{"formula": "CoAs", "sg": "P63/mmc", "case": "(11-24) surface", "xc": "r2SCAN+rVV10", "WF [eV]": 5.07}
{"formula": "yttrium aluminum carbide (Y₅Al₃C₄)", "sg": "P4/mbm", "case": "(110) slab", "xc": "r2SCAN+rVV10", "WF [eV]": 3.67}
{"formula": "B2 IrAl", "sg": "Pm-3m", "case": "(211) surface", "xc": "r2SCAN", "WF [eV]": 4.87}
{"formula": "Cu-Ag compound Cu₃Ag₄", "sg": "I4/mmm", "case": "(110) slab", "xc": "RPBE", "WF [eV]": 4.13}
{"formula": "TmRuZn", "sg": "Pnma", "case": "(102) surface", "xc": "r2SCAN", "WF [eV]": 3.76}
{"formula": "Zr-Ni-Cu compound Zr₂Ni₆Cu", "sg": "C2/m", "case": "(131̄) slab, no spin", "xc": "r2SCAN", "WF [eV]": 4.10}
{"formula": "scandium hafnium nitride (Sc₅HfN₆)", "sg": "C2/m", "case": "(101̄) slab", "xc": "r2SCAN", "WF [eV]": 2.36}
{"formula": "Nb₂SeTe₂", "sg": "P2₁/m", "case": "(101̄) slab", "xc": "r2SCAN+rVV10", "WF [eV]": 4.68}
{"formula": "Zr-Au-Ga compound ZrAuGa₂", "sg": "P4/mmm", "case": "(110) slab", "xc": "r2SCAN", "WF [eV]": 4.00}
{"formula": "Cu13Ge2", "sg": "C2/m", "case": "(11-3) surface", "xc": "r2SCAN", "WF [eV]": 4.84}
{"formula": "hafnium copper oxide (Hf₃CuO)", "sg": "Cmcm", "case": "(023) slab", "xc": "r2SCAN", "WF [eV]": 3.91}
{"formula": "MnP-type platinum monogermanide", "case": "(210) slab", "xc": "r2SCAN+rVV10", "WF [eV]": 5.06}
{"formula": "iridium ditelluride (IrTe₂)", "sg": "C2/m", "case": "(201̄) slab", "xc": "r2SCAN", "WF [eV]": 5.11, "experiment": "IrTe2 (P-3m1): work function = 5.3 eV (single crystal, (001) face, 298 K, photoemission secondary-electron edge)"}
{"formula": "lanthanum manganese germanide (LaMn₂Ge₂)", "sg": "I4/mmm", "case": "(103) slab", "xc": "r2SCAN", "WF [eV]": 3.64}
{"formula": "gamma titanium monoaluminide", "case": "(110) slab", "xc": "r2SCAN+rVV10", "WF [eV]": 4.16}
{"formula": "rock-salt indium monoarsenide", "sg": "Fm3̄m", "case": "(311) slab", "xc": "r2SCAN", "WF [eV]": 4.75, "experiment": "InAs (F-43m): work function = 4.55 eV (300 K, photoelectric emission)"}
{"formula": "Ca-Pd-Ag compound Ca₂Pd₂Ag", "sg": "Immm", "case": "(101) slab", "xc": "r2SCAN", "WF [eV]": 2.99}
{"formula": "strontium manganese iron nitride (Sr₈Mn₂FeN₈)", "sg": "C2/m", "case": "(110) slab", "xc": "r2SCAN", "WF [eV]": 2.15}
{"formula": "cubic Laves phase LaAl2", "sg": "Fd-3m", "case": "(210) surface", "xc": "r2SCAN", "WF [eV]": 3.25}
{"formula": "Nb-Be-Al compound Nb₂Be₃Al", "sg": "P6₃/mmc", "case": "(112̄0) slab", "xc": "r2SCAN", "WF [eV]": 4.64}
{"formula": "Hf3Te", "sg": "P4/nmm", "case": "(001) surface", "xc": "r2SCAN", "WF [eV]": 4.04}
{"formula": "InVO2", "sg": "C2/m", "case": "(001) surface", "xc": "r2SCAN", "WF [eV]": 3.46}
{"formula": "SrAu2Ga2", "sg": "P4/nmm", "case": "(100) surface", "xc": "r2SCAN", "WF [eV]": 3.82}
{"formula": "zirconium tin nitride (Zr₃SnN₂)", "sg": "P6₃/mmc", "case": "(101̄2) slab", "xc": "r2SCAN", "WF [eV]": 3.38}